| Compound | Symmetry | Method | V/N [Å³/atom] | expt. |
|---|---|---|---|---|
| Zr$_{6}$FeGaSn | #174 | PBEsol | 19.9 | - |
| La$_{5}$YP$_{2}$S$_{4}$ | #1 | PBEsol | 24.5 | - |
| Sn$_{2}$Ge$_{5}$Si | #1 | MACE-MPA-0 (machine-learned potential) | 25.8 | - |
| La$_{3}$RhAl$_{3}$Ge$_{2}$ | #189 | PBEsol | 21.8 | - |
| Ba$_{4}$Se$_{3}$Te | #47 | MACE-MPA-0 (machine-learned potential) | 38.9 | - |
| In$_{2}$AlBSb$_{4}$ | #38 | r²SCAN | 29.1 | - |
| Ti$_{4}$Al$_{3}$ | #176 | PET-MAD-S 1.6 (machine-learned potential) | 16.4 | - |
| Rb$_{2}$AgBiCl$_{6}$ | #87 | HSE06 | 30.9 | - |
| PtPd5 | C2/m | PBEsol | 14.6 | - |
| ScZn$_{2}$ | #194 | PET-OMAD-S (machine-learned potential) | 16.2 | - |
| Pt5Al | Cmmm | PET-MAD-S 1.6 (machine-learned potential) | 15.0 | - |
| Pb$_{2}$GeTe$_{2}$Se | #15 | PBEsol | 29.0 | - |
| BaLa$_{3}$Mg$_{10}$Si$_{6}$ | #107 | r²SCAN | 23.4 | - |
| AuCNS | #15 | r²SCAN | 19.5 | - |
| GeSSe | #14 | HSE06+D3 | 27.4 | - |
| A15 W | - | PBEsol | 15.9 | volume = 16.42 Å³/atom (diffraction) |